r²SCAN gives a Pt_{Ni} center in NiNbTa (space group No. 69) (1 in every 12 substituted) a cell length a of 4.875 Å, a length of lattice vector b of 8.709 Å, a c-axis length of 8.876 Å, an avg. dopant–NN distance (10 neighbors) of 2.661 Å and a ΔV_atom/V_atom of 1.169 %.
r²SCAN predicts that a Te_{Se} center (site 2 of 2) in a sheet of ordered PtS0.5Se1.5 (1 in every 12 substituted) has a cell length a of 6.364 Å, a length of lattice vector b of 7.345 Å, an out-of-plane distance between the outermost atoms of 2.949 Å, an avg. dopant–NN distance (3 neighbors) of 2.643 Å and a relative change in area per atom of 0.840 %.
r²SCAN+rVV10 gives an I_{Te} center (site 3 of 7) in MoW3SeTe7 (space group No. 156) (1 in every 21 substituted) a cell length a of 3.513 Å, a c-axis length of 28.09 Å, an avg. dopant–NN distance (3 neighbors) of 2.768 Å and a ΔV_atom/V_atom of 0.028 %.
r²SCAN gives Al5Ag2Sr (space group No. 71) a cell length a of 4.177 Å, a length of lattice vector b of 7.490 Å and a c-axis length of 10.13 Å.
r²SCAN predicts that AlIn5P5Sb (space group No. 156) has a cell length a of 4.193 Å and a c-axis length of 20.72 Å.
HSE predicts that a Te_{I} center in MgH4O2I2 (space group No. 12) (1 in every 6 substituted) has a cell length a of 10.12 Å, a length of lattice vector b of 9.168 Å, a c-axis length of 4.102 Å, an avg. dopant–NN distance (2 neighbors) of 2.546 Å and a ΔV_atom/V_atom of -1.614 %.
r²SCAN predicts that a Pb_{Sn} center in Sn3Ti5 (space group No. 193) (1 in every 12 substituted) has a cell length a of 8.049 Å, a c-axis length of 5.433 Å, an avg. dopant–NN distance (11 neighbors) of 2.954 Å and a ΔV_atom/V_atom of 0.409 %.
r²SCAN predicts that D019 Co3Mo has a cell length a of 5.048 Å and a c-axis length of 4.114 Å. In experiments on it, a = 5.13 Å (Ni3Sn type).
r²SCAN gives GeSiCSn (space group No. 25) a cell length a of 3.676 Å, a length of lattice vector b of 3.759 Å and a c-axis length of 10.65 Å.
r²SCAN gives Ir6Zr2B (space group No. 225) a cell length a of 8.084 Å, a crystallographic density D_x of 16.93 g/cm³, an average nearest-neighbour interatomic distance of 2.258 Å and a Zr–neighbour distance averaged over the 12 closest atoms of 2.859 Å. In experiments on it, a = 7.99 Å (powder, X-ray diffraction).
HSE predicts that Zn2Hg2MgSe5 (space group No. 119) has a cell length a of 4.194 Å, a c-axis length of 29.78 Å, a crystallographic density D_x of 6.029 g/cm³, an average nearest-neighbour interatomic distance of 2.547 Å and a shortest interatomic distance of 2.490 Å.
r²SCAN predicts that a Cr_{Ag} center in stannite SnZnAg2S4 (10% Cr substitution) has a cell length a of 5.492 Å, a c-axis length of 12.13 Å, an avg. dopant–NN distance (4 neighbors) of 2.440 Å and a ΔV_atom/V_atom of -0.216 %.